At the vdW-DF3-opt2 level, AlCaCu2 [R-3m] shows a calculated energy band gap of 0.00 eV. At the GGA-PBEsol level, FePd7 [Fm-3m] (+1.5% biaxial strain in the (110) plane) shows a net magnetic moment μ of 0.65 Bohr magnetons per atom. At the MACE-MPA-0 (machine-learned potential) level, MoNiRu2 [P4/mmm] shows a bulk modulus of 288 GPa. According to MACE-MPA-0 (machine-learned potential), Ge4HfMn3Nb [Fmm2] has a bulk modulus of 125 GPa. In the lab, TaO2 (P42/mnm) shows a band gap of 0.3 eV (film, spectroscopic ellipsometry). At the HLE17 level, tantalum dioxide (TaO2) [I41/a] shows a calculated energy band gap of 0.67 eV. According to RPA@r2SCAN, BaBrSbSr [R3m] has a formation enthalpy of -1.74 eV atom⁻¹. Experimentally, La2Si2O7 (P-1) has a volume of 13.17 Å³/atom (diffraction). At the SevenNet-0 (machine-learned potential) level, lanthanum disilicate (La2Si2O7) [C2/m] shows a volume of 15.0 Å³ per atom. At the rev-vdW-DF2 level, gamma-selenium dioxide shows a hole effective mass (harmonic mean over directions) of 2.742 m0. At the GW (G₀W₀@r2SCAN) level, Cl3CuSn [Pm] shows a calculated energy band gap of 2.92 eV. According to PBEsol+DMFT, CoInMgZr [P4222] has a largest persistent d-electron local moment in the paramagnet of 0.166 Bohr magnetons, a highest instantaneous on-site magnetic moment of the d electrons of 1.479 Bohr magnetons and a quasiparticle mass enhancement 1/Z of 1.190. At the r²SCAN level, Al2CuRu3 [P3m1] shows a bulk modulus of 210 GPa. At the HSE level, CdPb3SeTe3 [Cm] shows a volume of 32.1 Å³ per atom. According to GFN1-xTB (tight binding), ordered Si0.5Sn0.5 [I-4] has a bulk modulus of 66 GPa. According to rVV10, LaAgAuGa2 [P4/nmm] has a bulk modulus of 76 GPa. As measured, unstrained SrRuO3 (GdFeO3-type orthorhombic perovskite, Pnma) has a saturation moment per atom of 0.32 μB (approximate). At the vdW-DF-C09 level, SrRuO3 [I4/mcm] (+1.2% biaxial strain in the (100) plane) shows a net magnetic moment μ of 0.32 Bohr magnetons per atom. At the r²SCAN level, AgLaO3 [Ama2] shows a calculated smallest valence-to-conduction band gap at the same k-point of 1.520 eV.